Sb$_3$As (No. 166); DFT-r2SCAN; computed band gap E$_g$: 0.00 eV
CaMgPd(100) slab (No. 62), 14.5 Å film; DFT-PBEsol; computed band gap E$_g$: 0.00 eV
MnSnS$_3$ (No. 11); DFT-HSE06; computed band gap E$_g$: 0.00 eV
Mg2CdZn2Te5 (I-4m2); DFT (LDA); computed band gap E$_g$: 1.15 eV
KNaZnSe2 (C2/c), (001) surface, 10.8 Å film; DFT-HSE06; computed band gap E$_g$: 2.84 eV
Hf2Zr3Ti5Zn10 (I4mm); DFT-HSE06; computed band gap E$_g$: 0.00 eV
tin(IV) selenide (No. 166), two-dimensional (2D) nanosheet, 5 layers; HSE06+D3; computed band gap E$_g$: 1.21 eV; vs expt.: bulk SnSe2 (phase not stated): band gap 1.0 eV (single crystal, indirect, forbidden transitions, optical absorption)
RuRh3, (100) film, about 8 Å thick, with Os for the outermost Ru; DFT-PBEsol; computed band gap E$_g$: 0.00 eV
Pb4SnS3Te2 (I4mm); DFT-HSE06; computed band gap E$_g$: 0.91 eV
hafnium mononitride, slab model of the (11$\bar{2}$0) surface, about 8 Å thick, with Zr for the outermost Hf; DFT-HSE06; computed band gap E$_g$: 0.00 eV
ordered PdIn$_{0.5}$Ga$_{0.5}$(11$\bar{2}$0) slab (No. 194), 8.3 Å film; optPBE-vdW; computed band gap E$_g$: 0.00 eV
Ta3WMo2 (P4/mmm); DFT-r2SCAN; computed band gap E$_g$: 0.00 eV
titanium(IV) sulfide (No. 136); MS-PBEl; computed band gap E$_g$: 0.00 eV; vs expt.: TiS2 (C6 (CdI2 type), P-3m1): optical gap 0.7 eV (298 K, near-stoichiometric, slightly Ti-rich)
MgH$_2$OCl$_2$ (No. 62); HSE12; computed band gap E$_g$: 7.37 eV
Sn2ZnO3 (Pmn21); DFT-r2SCAN; computed band gap E$_g$: 1.47 eV
NbTe2 (P63/mmc); r2SCAN+D3(BJ); computed band gap E$_g$: 0.00 eV; vs expt.: NbTe2 (C2/m): band gap 0 eV (a metal, no gap)